Computed values

[rVV10] ordered Sn₀.₅Ge₀.₅SSe (P3m1): compression modulus = 36 GPa
[Stillinger-Weber (force field)] ordered ZnSe₀.₅Te₀.₅ (Pm): compression modulus = 75 GPa
[MACE-MPA-0 (machine-learned potential)] HfN₂W (P3̄m1): compression modulus = 253 GPa
[PBE] SSeZr (R3m) (remark: doubtful: differences from other cells or methods may come from unequal k-meshes, smearings or other settings): compression modulus = 37 GPa
[MACE-MPA-0 (machine-learned potential)] Cu3Au-type Pt₃Ti, at the lattice parameters of VPt₃: compression modulus = 271 GPa
[PBEsol] fcc copper: compression modulus = 170 GPa [measured: bulk modulus = 135.3 GPa (single crystal, from literature single-crystal elastic constants)]
[PET-OMAD-S (machine-learned potential)] PdSi (palladium monosilicide) (Pm3̄m): compression modulus = 165 GPa
[PET-OMAD-S (machine-learned potential)] In2AlNSb2 (I-4m2): compression modulus = 64 GPa
[PBE] ordered In₀.₇₅Ga₀.₂₅Bi (P4̄3m): compression modulus = 32 GPa
[PET-OMat-S (machine-learned potential)] Nb3V3Fe2 (R3m): compression modulus = 186 GPa
[PBE+D4] KBiO2 (R-3m): compression modulus = 71 GPa
[r2SCAN] CdCu₂Se₄Ti (I4̄2m): compression modulus = 65 GPa
[PBE] AlGa₂N₃ (P3̄m1), at the lattice parameters of Sc₂AlN₃: compression modulus = 123 GPa
[PBEsol] CdSe₃Zn₂ (P3m1): compression modulus = 60 GPa
[PBEsol] BeInN (P2₁/c): compression modulus = 82 GPa
[MACE-MPA-0 (machine-learned potential)] Ca₂HfO₆Ru (C2/m): compression modulus = 166 GPa